Nd2GeB2O8 (Pbcn): calculated and measured properties

Volume: calculated: DFT-r2SCAN 11.27 Å³/atom | lab: 11.18 Å³/atom (293 K, diffraction)